{"compound": "Ca₂InVO₆", "space_group": "P4/mmm", "method": "r2SCAN", "E_f [eV per atom]": -2.52}
{"compound": "GeTa₂C₂Sn", "space_group": "P3m1", "system": "+1% biaxial (0001) strain at constant perpendicular cell length", "method": "LDA", "D(E) averaged from about 0.2 eV below to about 0.2 eV above EF [states/eV per atom]": 0.562, "E(ε) − E(0) [meV per atom]": 3.034, "direction-averaged in-plane stress σip (positive for tension) [GPa]": 3.047}
{"compound": "GaAl₂N₃", "space_group": "P3m1", "system": "+1.5% biaxial (101̄0) strain at constant perpendicular cell length", "method": "GW (G0W0 from PBE)", "computed energy band gap [eV]": 4.08, "experimental value": "GaAl2N3 (alloy, P63mc): band gap = 4.87 eV (film, optical transmittance and reflectance)"}
{"compound": "TiSO₅", "space_group": "Pnma", "system": "shear strain of +1.5% between the [100] and [001] directions", "method": "PBE", "E(ε) − E(0) [meV per atom]": 0.244, "shearing stress (τ) [GPa]": 0.416}
{"compound": "In₃GaSe₂S₂", "space_group": "P3m1", "system": "-1% (0001) biaxial strain", "method": "PBEsol+D3(BJ)", "electron effective mass [m_0]": 0.11}
{"compound": "IrPdNi₆Si₈", "space_group": "Pm", "method": "PBEsol", "density ρ [g cm⁻³]": 7.263, "mean nearest-neighbour distance [Å]": 2.294, "a [Å]": 5.209, "cell length b [Å]": 3.367, "c-axis lattice parameter [Å]": 11.41, "cell angle beta (conventional cell) [°]": 90.15}
{"compound": "Tl₃GeF₇", "space_group": "P4/mbm", "system": "-1.6% (001) biaxial strain", "method": "PBEsol", "electron effective mass [m_0]": 0.51}
{"compound": "h-boron nitride", "system": "+3% uniaxial deformation along [0001], cell otherwise fixed", "method": "rev-vdW-DF2", "E(ε) − E(0) [meV per atom]": 0.557, "applied uniaxial stress (σ > 0 for tension) [GPa]": 0.900}
{"compound": "Sn₂CO₂", "space_group": "I4̄m2", "system": "at 3 GPa", "method": "PET-MAD-S 1.6+D3(BJ) (machine-learned potential)", "mean atomic volume [Å³ per atom]": 13.8}
{"compound": "MgCa₂Zn₂O₅", "space_group": "R3m", "method": "PBE", "hole conductivity effective mass (directional harmonic mean) [m_0]": 0.982}
{"compound": "Hf₃ZrO₈", "space_group": "P4̄2m", "method": "r2SCAN", "lowest zone-centre optic mode frequency (negative when imaginary) [cm-1]": 65.34, "average ε∞": 4.816, "orientationally averaged refractive index in the long-wavelength limit": 2.195, "Δn (ne − no)": -0.114}
{"compound": "Ta2O5", "space_group": "Pmmn", "method": "GLLB-SC", "hole conductivity effective mass (directional harmonic mean) [m_0]": 2.567}
{"compound": "TaSiC₂", "space_group": "P6₃mc", "method": "r2SCAN", "mean atomic volume [Å³ per atom]": 12.3}
{"compound": "cubic spinel cadmium indate", "method": "PBE", "computed minimum direct energy gap [eV]": 0.956}
{"compound": "Cs₂CdPbBr₆", "space_group": "P4/mmm", "system": "+3% (100) biaxial strain", "method": "r2SCAN", "E(ε) − E(0) [meV per atom]": 10.35, "direction-averaged in-plane stress σip (positive for tension) [GPa]": 1.413}
{"compound": "MoOS", "space_group": "F4̄3m", "method": "PBEsol", "mean atomic volume [Å³ per atom]": 13.6}
{"compound": "defect chalcopyrite zinc aluminum selenide", "system": "uniaxial strain ∥ [001]: -1%", "method": "PBE", "remark": "without LO-TO splitting", "highest optical phonon frequency at Γ [cm-1]": 359}
{"compound": "GaIn3N4", "space_group": "P-43m", "method": "revTPSS", "mean atomic volume [Å³ per atom]": 14.7}
{"compound": "LiAgSnSb₂", "space_group": "P4̄m2", "method": "SCAN", "D(E) averaged from about 0.2 eV below to about 0.2 eV above EF [states/eV per atom]": 0.172}
{"compound": "Ru2AsSe", "space_group": "Pmm2", "system": "on the lattice of Ru2AsS", "method": "LDA", "mean nearest-neighbour distance [Å]": 2.401, "average nearest-neighbor distance at the 6-coordinate Se site [Å]": 2.543}
{"compound": "TaNb2Ru9", "space_group": "Cmmm", "method": "optB88-vdW", "D(E) averaged from about 0.4 eV below to about 0.4 eV above EF [states/eV per atom]": 1.126}
{"compound": "Ga₅Al₃As₄Sb₄", "space_group": "Cm", "method": "LDA", "E_f [eV per atom]": -0.22}
{"compound": "Ba₂TiSnO₆", "space_group": "Pmm2", "system": "uniaxial strain ∥ [001]: +1.6%", "method": "PBEsol", "electron effective mass [m_0]": 0.37}
{"compound": "hexagonal-diamond Ge", "space_group": "P63/mmc", "system": "-1.2% biaxial strain in the (0001) plane", "method": "Tersoff (force field)", "lowest zone-centre optic mode frequency (negative when imaginary) [cm-1]": 113.7}
{"compound": "YInGa₄Al₂N₈", "space_group": "Pm", "method": "PBE", "computed energy band gap [eV]": 1.51}
{"compound": "In2Ga3Al3N8", "space_group": "Pm", "system": "-3% biaxial strain in the (001) plane", "method": "PBEsol", "mean atomic volume [Å³ per atom]": 11.5}
{"compound": "ZnSiN2", "space_group": "P21/c", "system": "at 5 GPa", "method": "PBE0@PBE", "computed energy band gap [eV]": 5.60}
{"compound": "Mg5SeTe4", "space_group": "I-4", "method": "PET-OMat-S+D3(BJ) (machine-learned potential)", "GH [GPa]": 10.92, "Young's modulus (Voigt–Reuss–Hill average) [GPa]": 29.98, "single-crystal elastic constant C11 [GPa]": 51.10, "single-crystal elastic constant C12 [GPa]": 31.45, "single-crystal elastic constant C13 [GPa]": 35.12, "single-crystal elastic constant C33 [GPa]": 46.97}
{"compound": "CaHgOS", "space_group": "P6₃mc", "system": "-0.8% (0001) biaxial strain", "method": "LDA", "computed minimum direct energy gap [eV]": 0.653}
{"compound": "Sn₄S₅Se₃", "space_group": "Pm", "system": "Pm ordering, 33% unlike pairs", "method": "PBE+D3(BJ)", "E_f [eV per atom]": -0.46}
{"compound": "SnO (tin monoxide)", "space_group": "F4̄3m", "method": "LDA", "ΔE (vs. Cmc21 phase) [meV per atom]": 401.2}
{"compound": "Ru₆PdNiSi₄", "space_group": "Pm", "method": "LDA", "D(E) averaged from about 0.4 eV below to about 0.4 eV above EF [states/eV per atom]": 0.817}